Computed values

1. Zr2AgNi3In2 (P-4m2), +3% uniaxial strain along [001]: PBEsol density of states within about 0.2 eV of the Fermi level 0.673 states/eV per atom, energy relative to the unstrained cell 2.628 meV/atom, uniaxial stress, positive in tension 1.940 GPa
2. Br<sub>2</sub>CoCrS<sub>2</sub>, two-dimensional structure: LDA largest spin moment on one atom 2.626 μB
3. Cs<sub>2</sub>I<sub>6</sub>Th (Fm-3m): PBEsol formation energy -1.6 eV/atom
4. GeIn<sub>3</sub>N (Pm-3m), at 12 GPa: PBEsol volume 18 Å³/atom
5. CuNiO<sub>2</sub> (Pmmm), +0.5% uniaxial strain along [010]: PBEsol density of states within about 0.4 eV of the Fermi level 0.555 states/eV per atom, energy relative to the unstrained cell 0.131 meV/atom, uniaxial stress, positive in tension 0.884 GPa
6. silicon diselenide (SiSe<sub>2</sub>) (P2<sub>1</sub>/c), -1% uniaxial strain along [010]: r²SCAN energy relative to the unstrained cell 0.176 meV/atom, uniaxial stress, positive in tension -0.199 GPa
7. CuAu-ordered In<sub>0.5</sub>Ga<sub>0.5</sub>P (P-4m2), -1.2% biaxial strain in the (001) plane: PBEsol hole mass (harmonic mean over directions) 0.165 m_e, energy relative to the unstrained cell 2.366 meV/atom, mean in-plane stress, positive in tension -1.372 GPa
8. triclinic tetrathiafulvalene (C<sub>6</sub>H<sub>4</sub>S<sub>4</sub>): DD-r²SCANH calculated smallest direct gap 3.628 eV
9. C52H62Si2 (P-1), at 1.5 GPa: MACE-MPA-0+D3(BJ) (machine-learned potential) (remark: without LO-TO splitting) highest zone-center phonon 3135 cm-1
10. BiHfMg<sub>2</sub>O<sub>6</sub> (R3), +2.4% biaxial strain in the (0001) plane: r²SCAN calculated band gap 0.0 eV
11. Hg<sub>3</sub>MnSe<sub>4</sub> (P-43m), spins ferromagnetic: LDA volume 26 Å³/atom
12. CrNi7 (P4/mmm): MEAM (force field) volume 11 Å³/atom
13. Al<sub>6</sub>Cu<sub>5</sub> (Immm): PBEsol lowest optical phonon at the zone centre (negative if imaginary) 59.02 cm⁻¹
14. CdS<sub>4</sub>Sn<sub>4</sub>Te (I4/m): SevenNet-l3i5 (machine-learned potential) lowest optical phonon at the zone centre (negative if imaginary) -87.48 cm⁻¹
15. β-zirconium monosilicide, +0.75% uniaxial strain along [100]: HSE06 calculated band gap 0.0 eV [lab value: unstrained ZrSi (B27, Pnma): band gap 0 eV (metallic, no gap)]
16. CuPt-ordered GaP<sub>0.5</sub>As<sub>0.5</sub>, at 1.5 GPa: GFN1-xTB (tight binding) volume 23 Å³/atom
17. gadolinium cuprate (Gd<sub>2</sub>CuO<sub>4</sub>) (I4/mmm), -2.4% uniaxial strain along [100]: PBEsol+DMFT largest lasting moment of a d shell in the paramagnet 0.219 μB, largest instantaneous moment of a d shell 0.788 μB, mass enhancement of the quasiparticles 1.941
18. Si4Ge3Sn (Pmm2): LDA volume 22 Å³/atom
19. CuGaS<sub>6</sub>Ti<sub>2</sub> (R3): r²SCAN calculated smallest direct gap 0.523 eV
20. ordered Ga<sub>0.4</sub>Al<sub>0.3</sub>In<sub>0.3</sub>P<sub>0.4</sub>Sb<sub>0.6</sub> (Cm), at 6 GPa: revTPSS calculated smallest direct gap 0.261 eV
21. InGa3Al2N6 (C222): r²SCAN formation energy -0.8 eV/atom
22. PbHg2STe2 (Imm2), on the lattice of PbCd2STe2: GW (G₀W₀@r²SCAN) calculated band gap 1.1 eV
23. Co<sub>4</sub>MoNb (C2/m): r²SCAN density of states within about 0.2 eV of the Fermi level 0.738 states/eV per atom, spin polarisation near the Fermi level -34.44 %, shear modulus (Hill average) 73.69 GPa, Young's modulus (Hill average) 196.7 GPa, largest spin moment on one atom 1.496 μB, Poisson's ratio (Hill average) 0.334
24. Sr2CdGeN (P21/m), -2% biaxial strain in the (001) plane: PBEsol volume 24 Å³/atom
25. Al<sub>2</sub>Ga<sub>5</sub>P<sub>4</sub>Sb<sub>3</sub> (R3m), -1.2% biaxial strain in the (10-10) plane: r²SCAN strain normal to the (10-10) plane 0.804 %
26. AuGa<sub>4</sub>Sb (R-3m): PBEsol (remark: without LO-TO splitting) highest zone-center phonon 163 cm-1
27. DyNiSb (F-43m): r²SCAN volume 21 Å³/atom [lab value: volume 20.92 Å³/atom (diffraction)]
28. ordered Cd<sub>0.5</sub>Zn<sub>0.5</sub>S<sub>0.5</sub>Se<sub>0.5</sub> (P6<sub>3</sub>mc): MACE-MPA-0 (machine-learned potential) formation energy -0.7 eV/atom
29. Al<sub>5</sub>Co<sub>2</sub>Pt<sub>2</sub>Rh (P4/mmm): PBEsol+DMFT calculated band gap 0.0 eV
30. B2 AgCd, +1.5% biaxial strain in the (001) plane: SCAN density of states within about 0.2 eV of the Fermi level 0.244 states/eV per atom, mean Fermi velocity 15.79 10⁵ m/s, mean in-plane stress, positive in tension -0.349 GPa
31. CrMn<sub>3</sub>P<sub>4</sub> (Pm): r²SCAN magnetic moment 0.8 μB/atom
32. MnFeCo3Ni3 (P4mm): PET-OMat-S (machine-learned potential) shear modulus (Hill average) 82.60 GPa, Young's modulus (Hill average) 209.4 GPa, elastic constant C11 202.4 GPa, elastic constant C12 125.7 GPa, elastic constant C13 120.2 GPa, elastic constant C33 215.6 GPa